DFT results

* cesium metatitanate in Cmcm: r2SCAN+rVV10 volume per atom 22.9 Å³/atom
* Sc4KGeS4 in R-3m: r2SCAN volume per atom 20.5 Å³/atom
* Co2Mn in P-3m1: r2SCAN volume per atom 11.8 Å³/atom
* Hf7N8 in R-3m: r2SCAN+rVV10 volume per atom 11.8 Å³/atom
* W4HfTe8 in F-43m: r2SCAN+rVV10 volume per atom 26.2 Å³/atom
* Cd2MgLi3Te3Br3 in Pmn2_1: r2SCAN volume per atom 30.6 Å³/atom
* Ti6Hf17BiO48 in Cm: r2SCAN volume per atom 11.0 Å³/atom
* HgCa2N2 in I4/mmm: r2SCAN+rVV10 volume per atom 16.9 Å³/atom
* SnScNaO4 in Pmc2_1: r2SCAN volume per atom 11.9 Å³/atom
* ordered Mg0.5Zn0.5BeSe2 in Pc: r2SCAN volume per atom 20.6 Å³/atom
* Sr3SiO5 in P4/ncc: HSE06 volume per atom 14.8 Å³/atom [measured: volume = 14.44 Å³/atom (diffraction)]
* PtZr4C3 in P6_3/mmc: r2SCAN volume per atom 14.7 Å³/atom
* Sc2CBr in P6_3/mmc: r2SCAN volume per atom 17.0 Å³/atom
* W3TeS5 in C2/m: r2SCAN volume per atom 20.7 Å³/atom
* InMg4PTe4 in P2_1: HSE06 volume per atom 31.9 Å³/atom
* CsSc4S6 in P2/m: r2SCAN volume per atom 24.9 Å³/atom
* ordered Hf0.2Ti0.8O2 in P-42_1m: r2SCAN+U volume per atom 10.9 Å³/atom
* InCo2Zr2 in P4/mbm: r2SCAN volume per atom 17.4 Å³/atom
* HoBeSi in P63/mmc: r2SCAN volume per atom 17.2 Å³/atom
* BaCd2BeO4 in I-42m: HSE06 volume per atom 13.7 Å³/atom
* Pd3As in I-4: B3LYP volume per atom 16.1 Å³/atom
* ordered MoSe0.5S1.5 in Pnma: r2SCAN volume per atom 19.7 Å³/atom
* Ga7Hf10 in P-31m: r2SCAN volume per atom 19.2 Å³/atom
* AgCuPd2 in Fm-3m: r2SCAN volume per atom 14.8 Å³/atom